At the HSE06 level, RuCd6 (Fm-3m) shows a calculated bandgap energy of 0.00 eV.

According to LDA, CaCu2As2 (P4/nmm) has a calculated bandgap energy of 0.00 eV.

According to r²SCAN, a (100) slab of LaNiGe3 (I4mm) (film 8.7 angstroms in thickness) has a calculated bandgap energy of 0.00 eV.

According to HSE12s, Mn2CoO6 (C2/m) (remark: not the ground state) has a calculated bandgap energy of 2.55 eV.

At the GGA-PBEsol level, Rb3NbSeSTe2 (Cm) shows a calculated bandgap energy of 1.42 eV.

According to HSE06, a (100) slab of Cu8Se (I4/mmm) (film 3.9 angstroms in thickness) has a calculated bandgap energy of 0.00 eV.

At the GGA-PBEsol level, a (101) slab of Sc4ZrNi5 (P4/mmm) (film 12.2 angstroms in thickness) shows a calculated bandgap energy of 0.00 eV.

At the HISS level, a (101) slab of Ti2RuNi2Al5 (P4/mmm) (film 11.4 angstroms in thickness) shows a calculated bandgap energy of 0.00 eV.

According to HISS, a (11-20) slab of BaNi3 (R-3m) (film 4.1 angstroms in thickness) has a calculated bandgap energy of 0.00 eV.

At the GGA-PBEsol level, a (100) slab of RhNiP (P4/nmm) (film 3.5 angstroms in thickness) shows a calculated bandgap energy of 0.00 eV.

At the HSE12s level, a (10-11) slab of CaZrO3 (R-3) (film 9.2 angstroms in thickness) shows a calculated bandgap energy of 5.15 eV.

According to HSE06, CoNi2InSb (P-6m2) has a calculated bandgap energy of 0.00 eV.

At the HSE06 level, LaPdBi2 (P4/nmm) shows a calculated bandgap energy of 0.00 eV.

At the MS-PBEl level, Nb6CuAsP (P-6) shows a calculated bandgap energy of 0.00 eV.

According to HSE06, a (110) slab of MgRuCoSi (F-43m) (film 6.2 angstroms in thickness) has a calculated bandgap energy of 0.00 eV.

At the HSE06 level, post-perovskite CaSnO3 shows a calculated bandgap energy of 4.38 eV. When CaSnO3 (Pnma) is measured, the band gap is 4.4 eV (powder, diffuse reflectance).

According to HSE06, SrCuO4 (P-1) has a calculated bandgap energy of 2.45 eV.

According to HSE06, a (110) film of RuB2 (about 7 Å thick, with C for the outermost B) has a calculated bandgap energy of 0.00 eV.

At the LDA level, a (010) slab of HfPTe (Immm) (film 11.1 angstroms in thickness) shows a calculated bandgap energy of 0.00 eV.

According to HSE06, a (100) slab of Ga2AlP2Sb (Imm2) (film 8.0 angstroms in thickness) has a calculated bandgap energy of 1.76 eV.

At the RS-DDH level, LuScCF2 (C2/m) shows a calculated bandgap energy of 1.94 eV.

At the GGA-PBEsol level, Eu2Co3RuSi4 (C222) shows a calculated bandgap energy of 0.00 eV.

According to BEEF-vdW, a (11-20) slab of Pt2AgCu4 (R3m) (film 4.0 angstroms in thickness) has a calculated bandgap energy of 0.00 eV.

At the HSE03 level, a (110) slab of Sc3Hf4Zr4 (Immm) (film 7.7 angstroms in thickness) shows a calculated bandgap energy of 0.00 eV.

According to HSE06, a (110)-oriented film of Hf5RuRh4 (about 9 Å thick, with copper in place of the outermost rhodium) has a calculated bandgap energy of 0.00 eV.

At the HSEsol level, NdNi2P2 (I4/mmm) shows a calculated bandgap energy of 0.00 eV.

At the r2SCAN+D3(BJ) level, As3S2 (C2/m) shows a calculated bandgap energy of 0.00 eV.

According to HSE06, MgAu8Ga2 (C2/m) has a calculated bandgap energy of 0.00 eV.

At the B1WC level, MgZnAg4Si2S8 (Amm2) shows a calculated bandgap energy of 2.31 eV.

At the r2SCAN+D3(BJ)-ATM level, a (101) slab of Cs2TeCl4I2 (I4/mmm) (film 6.3 angstroms in thickness) shows a calculated bandgap energy of 2.46 eV.

At the LDA level, a (100) slab of Cs3H2F (I4/mmm) (film 6.5 angstroms in thickness) shows a calculated bandgap energy of 1.51 eV.

According to GGA-PBEsol, Cs2ThH2S4 (P-1) has a calculated bandgap energy of 2.53 eV.